Calculated properties

Within WC, C54 titanium disilicide ((001)-plane biaxial strain: +1%) is found to have a density of states within about 0.2 eV of the Fermi level of 0.354 states/eV per atom.

Within DFT (PBE), Nb₃TiN₄ (space group P6̄m2) ((0001) biaxial strain, ε∥ = -3%, ε⊥ = 0) is found to have a density of states within about 0.2 eV of the Fermi level of 0.316 states/eV per atom, an energy relative to the unstrained cell of 47.58 meV/atom and a mean in-plane stress, positive in tension of -25.20 GPa.

FeCO₃ (iron carbonate) (space group R3̄c) (at 5 GPa) was studied in DFT-LDA, where its volume equals 8.7 Å³/atom. Measurements on FeCO3 (R-3c) at ambient pressure find a volume of 9.76 Å³/atom (diffraction).

InGaNAs (space group R3m) was studied in DFT (PBE), where its formation energy equals -0.05 eV/atom.

Within DFT-LDA, PdPtSn₈ (space group C222) (+3% uniaxial strain parallel to [100]) (remark: doubtful) is found to have a density of states within about 0.2 eV of the Fermi level of 0.413 states/eV per atom.

Within rev-vdW-DF2, alpha-germanium selenide is found to have a volume of 23.6 Å³/atom. Experimentally, it has a volume of 22.57 Å³/atom (diffraction).

Within PET-OMat-S (machine-learned potential), PbGe₇ (space group Pmm2) is found to have a formation energy of 0.09 eV/atom.

HfTi3Si4 (space group Pmmm) (-1.5% uniaxial strain along [001]) was studied in DFT (PBEsol), where its density of states within about 0.2 eV of the Fermi level equals 0.532 states/eV per atom, its energy relative to the unstrained cell equals 1.882 meV/atom and its uniaxial stress, positive in tension equals -2.659 GPa.

Within DFT (PBEsol), Ga₃AsSb₂ (space group Imm2) (uniaxially strained by +1% along [010], zero transverse strain) is found to have an energy relative to the unstrained cell of 0.842 meV/atom and a uniaxial stress, positive in tension of 1.050 GPa.

Sn₂TeO₅ (space group C2/c) was studied in DFT (PBEsol), where its calculated smallest direct gap equals 1.407 eV.

Within revPBE+D3(BJ), low cristobalite (silica) ((001)-plane biaxial strain: +1.2%) is found to have an energy relative to the unstrained cell of 0.999 meV/atom and a mean in-plane stress, positive in tension of 0.680 GPa.

Hf₃P₂S₃ (space group P6̄2m) (at the lattice parameters of Hf₃As₂S₃) was studied in DFT (PBE), where its calculated band gap equals 0.00 eV.

Within HSE06 hybrid DFT, YScAlN3 (space group P3m1) (-2.4% uniaxial strain along [1-100]) is found to have a calculated band gap of 1.22 eV.

Within DFT (PBEsol), Ag (silver) is found to have a density of states within about 0.2 eV of the Fermi level of 0.263 states/eV per atom, a mean Fermi velocity of 14.19 10⁵ m/s, a shear modulus (Hill average) of 34.90 GPa, a Young's modulus (Hill average) of 95.40 GPa, an elastic constant C12 of 106.8 GPa and an elastic constant C44 of 53.32 GPa. Measurements on Ag (Fm-3m) find a shear modulus of 30.3 GPa (293 K, isotropic aggregate), a Young's modulus of 81 GPa, a C12 of 93.67 GPa (single crystal, 293 K, adiabatic) and a C44 of 46.1 GPa (fcc, 298 K).

Mg₂CdZnS₄ (space group Cm) was studied in r²SCANh, where its calculated smallest direct gap equals 3.387 eV.

Lu₂InGaO₆ (space group P3̄m1) was studied in DFT (PBEsol), where its density equals 7.799 g/cm³, its mean distance to the nearest neighbour equals 2.139 Å, its lattice constant a equals 3.501 Å, its lattice constant c equals 12.65 Å and its mean distance from the Lu site to its 5 nearest neighbours equals 2.104 Å.

Hg₃Zn₃STe₅ (space group P3m1) was studied in Stillinger-Weber (force field), where its volume equals 29.4 Å³/atom.

PbSi₄Ge₅ (space group I4̄m2) was studied in SevenNet-0 (machine-learned potential), where its elastic constant C11 equals 88.76 GPa, its elastic constant C12 equals 42.87 GPa, its elastic constant C13 equals 46.68 GPa, its elastic constant C33 equals 75.34 GPa and its elastic constant C44 equals -2.13 GPa.

Within r2SCAN meta-GGA, LaPb₃ (space group Pm3̄m) is found to have a longitudinal speed of sound in a polycrystal of 2.767 km/s, a transverse speed of sound in a polycrystal of 1.416 km/s and an elastic Debye temperature of 151.7 K.

TiMoN₂ (space group P3m1) was studied in HSEsol, where its net magnetic moment equals 0.07 μB/atom.

Within WC, Fe₃Co₂Pd (space group P4/mmm) is found to have a density of states within about 0.2 eV of the Fermi level of 0.644 states/eV per atom, a spin polarisation near the Fermi level of -55.91 % and a largest spin moment on one atom of 2.851 μB.

An atomically thin sheet of MoSSe was studied in PBE0@PBE, where its electron affinity equals 3.42 eV.

LuTlNi6O8 (space group Pm-3) was studied in r2SCAN meta-GGA, where its net magnetic moment equals 0.40 μB/atom.

Within r2SCAN meta-GGA, Si₂N₂O (disilicon dinitride oxide) (space group Cmc2₁) (remark: doubtful: it includes the strain energy of another functional's geometry) is found to have a formation energy of -1.76 eV/atom. Experimentally, Si2N2O (Cmc21) has a formation enthalpy of -887.5 kJ/mol (sinoite, 298.15 K).

Cs₃Sb (cesium antimonide) (space group P6₃/mmc) was studied in HSE06@PBE, where its calculated smallest direct gap equals 0.798 eV. In the lab, Cs3Sb (alloy, Fd-3m) shows a band gap of 1.6 eV (300 K).

Sc₃Ga₂AlN₆ (space group Cm) (at the lattice parameters of In₃Ga₂AlN₆) was studied in DFT (PBEsol), where its mean distance to the nearest neighbour equals 1.995 Å and its mean distance from the Sc site to its 4 nearest neighbours equals 2.101 Å.

LuIn3 (space group Pm-3m) (on the lattice of LaIn3) was studied in vdW-DF-cx (remark: without LO-TO splitting), where its highest zone-center phonon frequency equals 108 cm-1.

Within rev-vdW-DF2, ZrTi2N3 (space group P-3m1) (-0.75% uniaxial strain along [0001]) is found to have a volume of 10.4 Å³/atom.

PtPdTe₄ (space group P2₁/c) was studied in LAK (remark: doubtful: it includes the strain energy of another functional's geometry), where its formation energy equals -0.20 eV/atom.

Within r2SCAN meta-GGA, MnCuZnAl (space group P4mm) is found to have a density of states within about 0.2 eV of the Fermi level of 0.373 states/eV per atom, a mean Fermi velocity of 6.091 10⁵ m/s, a spin polarisation near the Fermi level of -4.53 % and a largest spin moment on one atom of 3.058 μB.

Within PBE0, PbSiC2 (space group P3m1) is found to have a calculated smallest direct gap of 1.923 eV.

CoNiGeSi (space group Pmm2) ((010)-plane biaxial strain: +1.2%) was studied in DFT (PBEsol), where its volume equals 11.9 Å³/atom.